K2HgPbO4 (P2/m)
functional: DFT (PBEsol)
remark: without LO-TO splitting
top zone-centre optical mode: 446 1/cm

ZnAg2GeSe4 (I-42m)
functional: HSE12s
average volume per atom: 25.2 Å^3/atom

TiSTe (P-6m2), pressurized to 1.5 GPa
functional: r²SCAN+D3(BJ)
net magnetization: 0.02 μB/atom

Zn2CdS2Se (Imm2)
functional: optB88-vdW
average volume per atom: 23.2 Å^3/atom

monoclinic CaC2-III
functional: HSE06 hybrid DFT
calculated VBM–CBM gap: 3.59 eV

Ga2CuAgS2Te2 (C2)
functional: HSE06 hybrid DFT
formation energy: -0.49 eV/atom

PoGa2S4 (I4/m)
functional: DFT (PBEsol)
effective mass of electrons: 0.31 m_e

KRbO (R-3m)
functional: PET-OMat-S (machine-learned potential)
remark: doubtful: it relaxed to a cell whose proportions differ from the given one's by over 8%; without LO-TO splitting
top zone-centre optical mode: 269 1/cm

K2CdSnS4 (I-4)
functional: HISS+SOC
calculated minimum direct energy gap: 3.373 eV

Cd2HgZnTe2SeS (Pmm2)
functional: DFT (PBEsol)
polycrystalline transverse sound velocity: 1.631 km s⁻¹
θ_D^el: 178.5 K

Mo2TaHf (P4/mmm)
functional: r2SCAN meta-GGA
basal-plane ρλ: 5.183 10⁻¹⁶ Ω m²
ρλ product along [001]: 5.607 10⁻¹⁶ Ω m²

CuAu-type InCuTe2
functional: DFT (PBEsol)
average volume per atom: 29.6 Å^3/atom
expt.: InCuTe2 (I-42d): volume = 29.33 Å³/atom (diffraction)

CaHN (Pnma)
functional: r2SCAN meta-GGA
formation energy: -0.93 eV/atom

chalcopyrite ZnSiAs2 (I-42d), pressurized to 2 GPa
functional: HSE06 hybrid DFT
calculated minimum direct energy gap: 1.748 eV
expt.: ZnSiAs2 (chalcopyrite, I-42d) at ambient pressure: smallest direct gap = 2.12 eV (300 K, A transition, pseudodirect material)

CoNiAl2 (P4/mmm)
functional: r²SCAN+rVV10
formation energy: -0.59 eV/atom

AgK3Cl4 (Cmmm)
functional: mTASK
effective mass of electrons: 0.94 m_e